Computed values

IrCoGeSi (space group Pmn2₁, #31), on the lattice of IrPdGeSi
functional: DFT-PBEsol
theoretical band gap: 0.00 eV

Mg₂InNbO₆ (space group R3, #146)
functional: HISS
theoretical band gap: 5.89 eV

WPtCd (space group P4/nmm, #129)
functional: DFT-HSE06
theoretical band gap: 0.00 eV

Ca₂Sn₃O₈ (space group C2/m, #12), +2% uniaxial strain along [010]
functional: DFT-PBEsol
theoretical band gap: 2.52 eV

MgCdS2 (space group P3m1), -3% uniaxial strain along [1-100], other dimensions held
functional: DFT-HSE06
theoretical band gap: 2.87 eV

SnZn3Se3Te (space group R3m)
functional: DFT-PBEsol
theoretical band gap: 0.00 eV

zinc-blende GaN (space group F-43m)
functional: TM
theoretical band gap: 1.72 eV
observed: band gap = 3.3 eV (cubic)

W₂V₃ (space group Fmmm, #69)
functional: DFT (LDA)
theoretical band gap: 0.00 eV

MoAs₂ (space group C2/m, #12), started as C2
functional: DFT-HSE06
theoretical band gap: 0.00 eV
observed: band gap = 0 eV (a metal, no gap)

BaAl₄Ge₂Si (space group P4/mmm, #123)
functional: HSE03
theoretical band gap: 0.00 eV

ZnHgWO₄ (space group Cc, #9)
functional: DFT-HSE06
theoretical band gap: 2.84 eV

Li2TiSe3 (space group Imm2)
functional: PBEsol+DMFT
theoretical band gap: 1.70 eV

fcc Ir, +0.8% biaxial strain in the (111) plane
functional: DFT-r2SCAN
theoretical band gap: 0.00 eV
observed: unstrained Ir (Fm-3m): band gap = 0 eV (a metal, no gap)

MnCu₂Al (space group Fm3̄m, #225), on the lattice of MnNi2Al
functional: DFT-PBEsol
theoretical band gap: 0.00 eV
observed: unstrained MnCu2Al (Heusler, Fm-3m): band gap = 0 eV (metallic, no gap)

Ba₂Sb₂O₇ (space group Imma, #74)
functional: TM
theoretical band gap: 1.37 eV

thortveitite (Sc₂Si₂O₇), -2.4% biaxial strain in the (001) plane
functional: DFT-HSE06
theoretical band gap: 6.48 eV

AgTlS (space group P3m1, #156), on the lattice of KTlS
functional: DFT-HSE06
theoretical band gap: 1.02 eV

CuScO₂ (space group C2/m, #12)
functional: DFT-r2SCAN
theoretical band gap: 2.51 eV
observed: CuScO2 (phase not stated): optical gap = 3.3 eV

SnS (space group Cmc2₁, #36)
functional: PBE0
theoretical band gap: 2.01 eV
observed: SnS (phase not stated): band gap = 1.1 eV (indirect, bulk)

TaNbCo₆Al₄ (space group I4/mmm, #139), -2.25% biaxial strain in the (001) plane
functional: DFT-HSE06
theoretical band gap: 0.00 eV

cubic perovskite SrSiO₃, at 10 GPa
functional: DFT-HSE06
theoretical band gap: 5.41 eV

Bi₂O₂Te (space group I4/mmm, #139), +1.6% biaxial strain in the (110) plane
functional: r2SCAN+D4
theoretical band gap: 0.00 eV

Au₈Mn₃Cu (space group C2/m, #12)
functional: DFT-HSE06
theoretical band gap: 0.00 eV

BeAg₂I₄ (space group I4̄2m, #121)
functional: CAM-B3LYP
theoretical band gap: 6.25 eV